Simulation summary

## Cs12Zn5GeSe12 (P1, No. 1)
HSE06 results
calculated minimum direct band gap: 2.88 eV
calculated band-gap energy (incl. SOC): 2.83 eV

## CuTaO3 (R-3, No. 148)
r2SCAN results
calculated minimum direct band gap: 1.68 eV
experiment: CuTaO3 (R-3c): band gap = 2.23 eV (powder, diffuse reflectance)

## LiCaAs (Pnma, No. 62)
HSE06 results
calculated minimum direct band gap: 1.79 eV

## Ru3BiSb5 (Pmn21, No. 31)
HSE06 results
calculated minimum direct band gap: 0.84 eV

## wurtz-stannite Li2CdGeO4
HSE06 results
calculated minimum direct band gap: 4.31 eV

## CaNdNiTaO6 (Pc, No. 7)
r2SCAN+U results
remark: 4f levels left out
calculated minimum direct band gap: 4.08 eV

## AcSBr (P21/c, No. 14)
HSE06 results
calculated minimum direct band gap: 4.21 eV
calculated band-gap energy (incl. SOC): 4.13 eV

## LiZr2Sn3SbO13 (P21, No. 4)
HSE06 results
calculated minimum direct band gap: 4.12 eV
calculated band-gap energy (incl. SOC): 4.12 eV
mass density: 6.18 g/cm3
formation energy ΔEcp relative to the most competing phases: 72 meV atom⁻¹

## Sr3Lu(BO3)3 (P1, No. 1)
HSE06 results
calculated minimum direct band gap: 5.88 eV
mass density: 4.74 g/cm3
formation energy ΔEcp relative to the most competing phases: 13 meV atom⁻¹

## Mg6SbAsN2 (Fm-3m, No. 225)
HSE06 results
calculated minimum direct band gap: 1.92 eV

## NiSbF5 (C2/c, No. 15)
r2SCAN+U results
calculated minimum direct band gap: 4.02 eV

## AgCuMgSiTe4 (I-4, No. 82)
HSE06 results
calculated minimum direct band gap: 1.51 eV
calculated band-gap energy (incl. SOC): 1.29 eV
mass density: 5.15 g/cm3
formation energy ΔEcp relative to the most competing phases: 11 meV atom⁻¹

## MgSnO3 (R3c)
HSE06 results
calculated minimum direct band gap: 4.26 eV

## divanadium pentoxide (V2O5) (Pmmn, No. 59)
HSE06 results
calculated minimum direct band gap: 4.07 eV
mass density: 3.12 g/cm3
formation energy ΔEcp relative to the most competing phases: -34 meV atom⁻¹
experiment: smallest direct gap = 2.3 eV (powder, diffuse reflectance), density = 3.36 g/cm³ (293 K)

## Be4CrN4 (P63mc, No. 186)
HSE06 results
calculated minimum direct band gap: 1.61 eV

## Sr5Bi2O2 (Pbam, No. 55)
r2SCAN results
calculated minimum direct band gap: 1.23 eV